BiSBr, sheet
functional: GGA-PBE
remark: doubtful: the k-points may have missed a band edge, or a crossing of bands
ionization energy: 6.7 eV

ilmenite-type MgGeO3
functional: revPBE
electron band mass: 0.31 m_e

MoS2, sheet, strained +1.5% along both in-plane axes
functional: HSE
computed lowest direct bandgap: 2.109 eV

Al2SeS in P3m1, +1.6% biaxial strain in the (0001) plane, other dimensions held
functional: DFT-LDA
strain energy: 4.122 meV/atom
⟨σ_∥⟩ (tension positive): 2.035 GPa

TaNb3Bi4 in Pmm2, orthorhombic, uniaxial strain ∥ [001]: -2%
functional: GGA-PBE
longest Bi–neighbour distance in the first coordination sphere: 2.898 Å
average transverse strain: 0.602 %

Hg4SeTe3 in R3m, rhombohedral
functional: GGA-PBEsol
ρ: 7.906 g cm⁻³
average distance from each atom to its closest neighbor: 2.760 Å
cell parameter a: 4.548 Å
c-axis lattice parameter: 44.47 Å
mean bond length between the Hg site and its 4 nearest neighbours: 2.784 Å

Zr2TiNiSi4 in Pm
functional: GGA-PBE
density of states N(E) averaged over approximately E_F ± 0.2 eV: 0.533 states/eV per atom

Mg6ZnO7 in R-3m, rhombohedral, -1.2% equibiaxial strain in (0001)
functional: GGA-PBE
ε_⊥ (normal to the (0001) plane): 0.479 %

Mo3ReS8 in Pmm2, orthorhombic, uniaxial strain ∥ [010]: +1%
functional: PBE+D3(BJ)
computed electronic band gap: 0.0 eV

Bi4SSe3I4 in Pm, monoclinic
functional: PBEsol+D3(BJ)
remark: doubtful: it includes the strain energy of another functional's geometry
formation energy: -0.7 eV atom⁻¹

TiCu in R-3m, rhombohedral
functional: DFT-LDA
density of states N(E) averaged over approximately E_F ± 0.2 eV: 1.011 states/eV per atom

galena (PbS) in Fm-3m, +0.75% biaxial strain in the (001) plane
functional: PET-OMat-S (machine-learned potential)
average volume per atom: 27 Å3/atom
measured: unstrained PbS (Fm-3m): volume 25.91 Å³/atom (150 K, diffraction)

PbSi7C8 in Pm
functional: GGA-PBEsol
remark: doubtful
average ε_∞: 8.070
zero-frequency electronic refractive index (directional average): 2.841

LiFe5F12 in Cmmm, orthorhombic
functional: PBE+U
cell parameter a: 6.718 Å
lattice constant b: 6.800 Å
c-axis lattice parameter: 9.607 Å

Fe5Co4Ni in Cmmm, orthorhombic, +0.8% equibiaxial strain in (001)
functional: GGA-PBEsol
density of states N(E) averaged over approximately E_F ± 0.2 eV: 0.995 states/eV per atom
spin polarization near E_F: -71.99 %
maximum atom-resolved spin moment: 2.698 Bohr magnetons
strain energy: 0.322 meV/atom
⟨σ_∥⟩ (tension positive): 0.848 GPa

ZnCdSe2 in P3m1, trigonal
functional: LDA+U
computed lowest direct bandgap: 0.738 eV
measured: ZnCdSe2 (alloy, F-43m): band gap 2.1 eV (experimental value quoted from Adachi's 2009 compilation)

AgLiZnS2 in I-4m2, tetragonal
functional: WC
computed electronic band gap: 0.4 eV

ZrWMo2S8 in Pmm2, orthorhombic, uniaxial strain ∥ [100]: +2%
functional: optB88-vdW
computed electronic band gap: 0.0 eV

ScGaO3 in C2/m, on the lattice of LuGaO3
functional: GGA-PBE
electron band mass: 0.42 m_e

Li4Cl3Br in R-3m, rhombohedral, under 4 GPa
functional: GGA-PBE
computed lowest direct bandgap: 5.446 eV

LaLuAl2O6 in P4/mmm, tetragonal
functional: SevenNet-l3i5+D3(BJ) (machine-learned potential)
compression modulus: 206 GPa

Sc2V2GeSi in P4mm, tetragonal
functional: r²SCAN
formation energy: -0.7 eV atom⁻¹

cubic Li3Bi in Fm-3m, +2.4% biaxial strain in the (001) plane, other dimensions held
functional: GGA-PBEsol
electron band mass: 0.35 m_e

tetragonal Ruddlesden-Popper Sr3Hf2O7, under 1.5 GPa
functional: r²SCAN
average volume per atom: 14 Å3/atom

VW2N3 in R32, rhombohedral
functional: SevenNet-l3i5 (machine-learned potential)
formation energy: -0.5 eV atom⁻¹

HfTiGe2 in P21/m
functional: GGA-PBE
computed electronic band gap: 0.0 eV

Mg3Zn5O8 in P3m1, trigonal, P3m1 atomic arrangement with 12% mixed pairs
functional: PBEsol+D3(BJ)
remark: doubtful: it includes the strain energy of another functional's geometry
formation energy: -1.9 eV atom⁻¹

PbZrO2Se in P4/mmm, tetragonal
functional: GGA-PBE
electron band mass: 0.13 m_e

PdTl2Si2 in P-3m1
functional: revPBE
remark: doubtful: it includes the strain energy of another functional's geometry
formation energy: 0.2 eV atom⁻¹

B3PAs2 in Imm2, orthorhombic
functional: r²SCAN
hole eff. mass (directional harmonic avg.): 0.244 m_e

CuCl, sheet
functional: HSE
computed lowest direct bandgap: 3.301 eV

Sc2O3 in R-3c, at 2 GPa
functional: r²SCAN
computed electronic band gap: 4.9 eV
measured: Sc2O3 (cubic, Ia-3) at ambient pressure: band gap 6.0 eV